DFT results

monoclinic CuBSSe (space group Cc, No. 9), at 16 GPa / HSE06 / volume: 14 Å³ per atom
rhombohedral ordered AlP0.8As0.2 (space group R-3m, No. 166) / HSE12s / volume: 16 Å³ per atom
monoclinic SnTi2Ba2O8 (space group C2/m, No. 12) / PBEsol / volume: 15 Å³ per atom
oxammite (C2H10N2O5), at 2 GPa / rVV10 / volume: 8 Å³ per atom [lab value: C2H10N2O5 (P21212) at ambient pressure: volume 8.12 Å³/atom (diffraction)]
triclinic SrBaH2Br4 (space group P1, No. 1), 50% unlike-species pairs, P1 ordering / r²SCAN / volume: 29 Å³ per atom
Mg5AgIn (space group P4/mmm) / HSEsol / volume: 22 Å³ per atom
orthorhombic SnAl2GaLa2 (space group Ama2, No. 40) / PET-MAD-S 1.6 (machine-learned potential) / volume: 26 Å³ per atom
cubic Cu3Ti (space group Fm-3m, No. 225) / EAM (force field) / volume: 14 Å³ per atom
orthorhombic IrAsTe (space group Pca2_1, No. 29), uniaxial [010] strain of -2.25% / r²SCAN / volume: 20 Å³ per atom
GaAlSb2 (space group P-4m2), P-4m2 order with 67% unlike pairs / PET-OMAD-S+D3(BJ) (machine-learned potential) / volume: 28 Å³ per atom
monoclinic Bi3Cd2MnS6 (space group C2/m, No. 12) / MACE-MPA-0 (machine-learned potential) (remark: not the ground state) / volume: 26 Å³ per atom
rhombohedral CuAg4Cl5 (space group R3m, No. 160), (0001) in-plane biaxial strain of +1.6% / HSE06 / volume: 26 Å³ per atom
cubic WTl2Br6 (space group Fm-3m, No. 225), (111) in-plane biaxial strain of -1% / PBEsol / volume: 29 Å³ per atom
hexagonal Ga4CoRuSc3 (space group P-6, No. 174), (0001) in-plane biaxial strain of -0.8% / r²SCAN / volume: 16 Å³ per atom
trigonal ScYCs2Se4 (space group P-3m1, No. 164) / SevenNet-l3i5 (machine-learned potential) / volume: 32 Å³ per atom
C14H14N4O6 (space group P-1), +3% uniaxial strain along [100] / r2SCAN+D3(BJ) / volume: 9 Å³ per atom [lab value: unstrained C14H14N4O6 (P-1): volume 9.58 Å³/atom (150 K, diffraction)]
orthorhombic AlCo5IrMo (space group Amm2, No. 38), (100) in-plane biaxial strain of -1.5% / GAM / volume: 12 Å³ per atom
rhombohedral BiPbSbB2O7 (space group R3, No. 146) / PBEsol / volume: 13 Å³ per atom
orthorhombic HgSbTe2 (space group Amm2, No. 38) / mBEEF / volume: 29 Å³ per atom
Ta2OsIr2NiZn2 (space group C222) / r²SCAN / volume: 15 Å³ per atom
cubic double perovskite ZnUBa2O6 / PBEsol / volume: 15 Å³ per atom
orthorhombic Al2ZnCu3 (space group Immm, No. 71) / PBEsol / volume: 13 Å³ per atom
ZnCu3S4 (space group P-43m) / PBEsol / volume: 18 Å³ per atom
C14H10Br4FeS9 (space group P-1), at 4 GPa / HSE06+D3(BJ) / volume: 13 Å³ per atom [lab value: C14H10Br4FeS9 (P-1) at ambient pressure: volume 16.32 Å³/atom (296 K, diffraction)]